Computed values

At the LDA level, Cs2PtH2 (I4/mmm) shows a largest normal-mode wavenumber at the simulation cell's Brillouin-zone center of 2047 cm⁻¹. At the PET-MAD-S 1.6 (machine-learned potential) level, Pb3STeSe (Cmcm) shows a ΔEf of -0.60 eV atom⁻¹. At the r2SCAN level, beta-plumbic oxide (-0.75% strain applied along the [100] axis) shows a lowest q = 0 optical phonon frequency ν_opt (minus sign if imaginary) of 44.69 cm⁻¹. At the LAK level, Al2InP2Sb (P3m1) shows a calculated band gap of 0.15 eV. At the HSE06 level, ZnAgAu2Zr2Mg2 (P-4m2) shows an atomic volume of 18.5 Å3/atom. According to BEEF-vdW, In3PtLa (I4mm) has an atomic volume of 25.9 Å3/atom. According to r2SCAN+SOC, Hf3TaCN3 (Immm) has a ΔEf of -1.55 eV atom⁻¹. According to HSE06, Sc4Sb3Se (Pmm2) has a ΔEf of -1.29 eV atom⁻¹. According to LDA, IrKS2 (R3m) has an atomic volume of 19.1 Å3/atom. At the PET-OMAD-S (machine-learned potential) level, Sc4AsTe3 (Cmmm) shows a ΔEf of -1.30 eV atom⁻¹. According to MACE-MPA-0 (machine-learned potential), NaGaH4 (F-43m) has a lowest q = 0 optical phonon frequency ν_opt (minus sign if imaginary) of -470.9 cm⁻¹. According to HSE06, CdNa2STe (P3m1) (applied [1-100]–[0001] shear of +2.25%) has a calculated band gap of 2.17 eV. At the PBEsol level, AgHf4C2S (P-6m2) (remark: without LO-TO splitting) shows a highest phonon wavenumber at q = 0 (without LO–TO splitting) of 600 cm⁻¹. According to PBEsol, Ni4CaO8 (R-3m) ((0001) biaxial strain, ε∥ = +1.5%, ε⊥ = 0) has a lowest q = 0 optical phonon frequency ν_opt (minus sign if imaginary) of 136.0 cm⁻¹. At the r2SCAN level, GaMn (Cmcm) (applied [100]–[010] shear of +2.4%) shows a mean NN distance of 2.545 Å, a shortest Mn–X distance (X in the first shell) of 2.545 Å and a largest Mn–ligand distance in the first coordination shell of 3.050 Å. According to r2SCAN, Ag2WNbTa2 (Cmmm) has a ΔEf of 0.32 eV atom⁻¹. At the SevenNet-l3i5 (machine-learned potential) level, TiMo2 (Fd-3m) shows a lowest q = 0 optical phonon frequency ν_opt (minus sign if imaginary) of 104.1 cm⁻¹. At the MACE-MPA-0 (machine-learned potential) level, RuY2Si (Amm2) shows a ΔEf of -0.63 eV atom⁻¹. At the LDA level, AlMoTaTi (F-43m) shows an atomic volume of 15.6 Å3/atom. According to HSE06, HfCuN2 (P3m1) has a density of electronic states g(E) within roughly 0.2 eV on either side of the Fermi level of 0.599 states/eV per atom and a mean carrier speed at the Fermi energy of 3.338 10⁵ m/s. According to PBEsol, C15 V2Ta (-3% strain applied along the [110] axis) (remark: without LO-TO splitting) has a highest phonon wavenumber at q = 0 (without LO–TO splitting) of 378 cm⁻¹. At the PBEsol level, ordered MgSe0.5Te0.5 (P4/mmm) shows an electron effective mass of 0.24 m_0. At the PET-OMat-S (machine-learned potential) level, Hf2CdN (Cmcm) shows a lowest q = 0 optical phonon frequency ν_opt (minus sign if imaginary) of 60.03 cm⁻¹. According to HISS, AgLaMg4 (P4/mmm) has a calculated band gap of 0.00 eV. According to BLYP, GaNbO4 (gallium orthoniobate) (I-4) has a ΔEf of -2.40 eV atom⁻¹. According to r2SCAN+D3(BJ), Bi3SbSe2Te4 (R3m) (-0.75% strain applied along the [1-100] axis) has a lowest q = 0 optical phonon frequency ν_opt (minus sign if imaginary) of 15.92 cm⁻¹. Experimentally, AgBr (Fm-3m) has a longitudinal speed of sound of 3.06 km/s (low temperature, LA phonon velocity near zone centre) and a Debye temperature of 150 K. According to r2SCAN, rock-salt silver monobromide has a polycrystalline longitudinal elastic wave velocity vl of 3.037 km/s, a polycrystalline transverse sound velocity of 1.254 km/s and a Debye temperature ΘD from the average sound velocity of 146.1 K. At the LDA level, InAl2As3 (Imm2) (at 2 GPa) shows an atomic volume of 23.4 Å3/atom. According to r2SCAN, Al2InB2N5 (Imm2) has an atomic volume of 9.2 Å3/atom. In the lab, Ga2O3 (C2/m) at ambient pressure shows a volume of 10.44 Å³/atom (273 K, diffraction). At the PBEsol level, delta-gallia (pressurized to 1.5 GPa) shows an atomic volume of 9.9 Å3/atom. At the SCAN level, NiCoAs (P-62m) (remark: doubtful: it includes the strain energy of another functional's geometry) shows a ΔEf of -0.16 eV atom⁻¹. Experimentally, unstrained Li2O (Fm-3m) has a band gap of 8.0 eV. According to HSE06@PBE, antifluorite dilithium oxide (+3% strain applied along the [111] axis) has a calculated band gap of 6.60 eV.